Simulation summary

Crystal  Symmetry  Case  Functional  Remark  Result  measured
RbAgO2  Cmcm  -  r²SCAN  -  energy of formation -0.76 eV per atom  -
Ge38Sb7NI8  R3  -  HSEsol  -  net moment 0.00 μB per atom  -
CdFeO3  Pnma  -  r²SCAN  the magnetic order is undecided  net moment 0.00 μB per atom  -
BaGa2SiS6  P1  -  r²SCAN  -  volume 23.3 Å³ per atom  -
SmRh  Pm-3m  -  r²SCAN  -  volume 21.0 Å³ per atom  volume = 20.78 Å³/atom (diffraction)
nickel(II) tungstate (NiWO4)  P2/c  (010)-oriented surface  the study of adsorption in HSE06 (starting from r2SCAN's structures)  -  adsorption energy of CO by HSE06 -0.40 eV; adsorption energy of H2O by HSE06 -0.81 eV; adsorption energy of CO less that of H2O by HSE06 0.40 eV  -
ZrNbGe  I4/mmm  -  r²SCAN  -  density 7.63 g/cm³; energy above competing phases -62 meV/atom; cohesive energy 6.11 eV/atom; states at Fermi level 0.45 per eV per atom  -
MgPdAl  Imma  -  r²SCAN  -  density 5.28 g/cm³; energy above competing phases 19 meV/atom; cohesive energy 3.78 eV/atom; states at Fermi level 0.28 per eV per atom  -